{"compound": "GaInPSb", "space_group": "R3m, No. 160", "method": "r2SCAN", "Hill shear modulus [GPa]": 34.38, "polycrystalline Young's modulus (Hill) [GPa]": 86.63, "stiffness matrix element C11 [GPa]": 113.4, "stiffness matrix element C12 [GPa]": 37.05, "stiffness matrix element C13 [GPa]": 29.49}
{"compound": "intermetallic FeCoNi", "space_group": "P3m1, No. 156", "method": "PET-OMat-S (machine-learned potential)", "stiffness matrix element C44 [GPa]": 41.27, "Hill-averaged Poisson ratio": 0.349, "longitudinal sound velocity vl (polycrystalline) [km/s]": 5.296, "aggregate shear-wave velocity VS [km/s]": 2.552, "Debye temperature from elastic wave velocities [K]": 382.9, "experiment": "FeCoNi (alloy, Fm-3m): Poisson's ratio = 0.34 (isotropic average from single-crystal sound velocities)"}
{"compound": "HfZr3Se8", "space_group": "C2/m", "method": "PBEsol", "mean distance between the selenium site and the 4 closest atoms [Å]": 2.827}
{"compound": "ordered Ta0.5Nb0.5Mo", "space_group": "P2/m, No. 10", "method": "PBEsol", "average DOS within approximately ±0.2 eV of the Fermi level [states/eV per atom]": 0.642, "⟨vF⟩ [10⁵ m/s]": 6.204, "Hill shear modulus [GPa]": 80.31, "polycrystalline Young's modulus (Hill) [GPa]": 216.6, "Hill-averaged Poisson ratio": 0.348, "longitudinal sound velocity vl (polycrystalline) [km/s]": 5.398}
{"compound": "TaO2", "space_group": "Fm-3m", "system": "at 6 GPa", "method": "WC", "average DOS within approximately ±0.2 eV of the Fermi level [states/eV per atom]": 1.333, "⟨vF⟩ [10⁵ m/s]": 1.949}
{"compound": "Sr2HfTiO6", "space_group": "Amm2", "system": "-1.5% biaxial strain in the (100) plane", "method": "MACE-MPA-0 (machine-learned potential)", "atomic volume [Å^3/atom]": 13.2}
{"compound": "hcp metallic silver", "space_group": "P6_3/mmc, No. 194", "method": "GFN1-xTB (tight binding)", "frequency of the lowest Γ-point optical mode (negative values denote imaginary frequencies) [1/cm]": 66.62}
{"compound": "HfNbC2 (hafnium niobium carbide)", "space_group": "P4/mmm, No. 123", "system": "+4.5% (001) biaxial strain, out-of-plane dimension fixed", "method": "PBEsol", "average nearest-neighbor distance [Å]": 2.258, "distance from hafnium to the closest atom in its first coordination shell [Å]": 2.258, "longest Hf–X distance (X = first-shell neighbor) [Å]": 2.365}
{"compound": "Cu2SnO4", "space_group": "I-42m", "method": "PBEsol+U", "atomic volume [Å^3/atom]": 12.0}
{"compound": "Rb2CaH4 (rubidium calcium hydride)", "space_group": "I4/mmm, No. 139", "method": "r2SCAN", "a-axis length [Å]": 4.484, "length of lattice vector c [Å]": 14.78, "calculated density [g/cc]": 2.403, "average nearest-neighbor distance [Å]": 2.449, "distance from rubidium to the closest atom in its first coordination shell [Å]": 2.901, "longest Rb–X distance (X = first-shell neighbor) [Å]": 3.173, "experiment": "a = 4.498, c = 14.829 Å (293 K, neutron powder diffraction)"}
{"compound": "theta-tantalum(III) nitride", "system": "at 6 GPa", "method": "WC", "average DOS within approximately ±0.2 eV of the Fermi level [states/eV per atom]": 0.035}
{"compound": "atokite (SnPd3)", "system": "uniaxially strained by +1% along [111]", "method": "PBE", "frequency of the lowest Γ-point optical mode (negative values denote imaginary frequencies) [1/cm]": 98.23}
{"compound": "intermetallic MnFeNi6", "space_group": "Cmmm, No. 65", "system": "(001) plane strained biaxially by +3%", "method": "MACE-MPA-0 (machine-learned potential)", "strain energy per atom [meV/atom]": 15.35, "mean in-plane stress (negative in compression) [GPa]": 6.629}
{"compound": "Ga2In2N3As", "space_group": "P3m1, No. 156", "system": "at 2 GPa", "method": "r2SCAN+D3(BJ)", "atomic volume [Å^3/atom]": 15.7}
{"compound": "ZrTiSn2S8", "system": "sheet, +1.5% biaxial strain in its plane", "method": "PBE", "calculated electronic band gap [eV]": 0.28}
{"compound": "Hf2TiNb2N5 (hafnium titanium niobium nitride)", "space_group": "Immm, No. 71", "method": "PBE", "remark": "doubtful: it includes the strain energy of another functional's geometry", "enthalpy of formation [eV/atom]": -1.42}
{"compound": "CsRbBi2F8", "space_group": "P2/m", "system": "+1% biaxial strain in the (010) plane", "method": "CHGNet 0.3.0 (machine-learned potential)", "strain energy per atom [meV/atom]": 0.813, "mean in-plane stress (negative in compression) [GPa]": 0.670}
{"compound": "MgPbO3 (magnesium lead oxide)", "space_group": "R3c, No. 161", "system": "at 5 GPa", "method": "r2SCAN+D3(BJ)", "calculated electronic band gap [eV]": 1.46}
{"compound": "Zr3Ge3N8", "space_group": "C2", "method": "r2SCAN", "mean distance between the zirconium site and the 4 closest atoms [Å]": 2.105}
{"compound": "B4N3P", "space_group": "Cm", "system": "+0.75% biaxial strain in the (001) plane", "method": "PBE", "atomic volume [Å^3/atom]": 7.5}
{"compound": "MoTi3Si3Ge", "space_group": "Pm, No. 6", "system": "uniaxially strained by -1% along [100]", "method": "r2SCAN", "calculated electronic band gap [eV]": 0.00}
{"compound": "Ca2CuGe", "space_group": "Amm2", "method": "PBEsol", "average DOS within approximately ±0.2 eV of the Fermi level [states/eV per atom]": 0.569, "⟨vF⟩ [10⁵ m/s]": 3.713}
{"compound": "ScGaO3", "space_group": "R3c", "system": "-3% uniaxial strain along [0001]", "method": "PBEsol", "average Poisson strain [%]": 0.711}
{"compound": "WCrSi4 (tungsten chromium silicide)", "space_group": "Cmmm, No. 65", "system": "(001) plane strained biaxially by -1.6%", "method": "LDA", "calculated electronic band gap [eV]": 0.00}
{"compound": "Al2NP", "space_group": "R3m, No. 160", "method": "PBEsol", "enthalpy of formation [eV/atom]": -0.69}
{"compound": "YGaN2 (yttrium gallium nitride)", "space_group": "Pmc2_1, No. 26", "method": "PBEsol", "remark": "without LO-TO splitting", "highest-frequency Γ mode without LO–TO splitting [1/cm]": 668}
{"compound": "intermetallic FePt2Ni", "space_group": "P3m1, No. 156", "method": "LDA", "remark": "doubtful: it includes the strain energy of another functional's geometry", "enthalpy of formation [eV/atom]": 0.02}
{"compound": "AlSb", "space_group": "F-43m", "system": "on the lattice of GaSb", "method": "PBE", "remark": "doubtful", "average electron effective mass [m_e]": 0.17, "experiment": "unstrained AlSb (F-43m): electron mass = 0.3 m_e (mean value)"}
{"compound": "InGaSe2", "space_group": "I222", "system": "+2% biaxial strain in the (001) plane, other dimensions held", "method": "HSE06@PBE", "calculated Eg^dir [eV]": 0.692}
{"compound": "L12 NiFe3", "space_group": "Pm-3m, No. 221", "method": "EAM (force field)", "longitudinal sound velocity vl (polycrystalline) [km/s]": 4.688, "aggregate shear-wave velocity VS [km/s]": 2.174, "Debye temperature from elastic wave velocities [K]": 322.1}
{"compound": "Cu2Ca3O4Cl2", "space_group": "I4/mmm, No. 139", "system": "uniaxially strained by -1.2% along [001]", "method": "PBEsol", "atomic volume [Å^3/atom]": 13.9}
{"compound": "SnSb", "space_group": "P4/mmm", "system": "+1.5% uniaxial strain along [110]", "method": "PBE", "remark": "without LO-TO splitting", "highest-frequency Γ mode without LO–TO splitting [1/cm]": 105}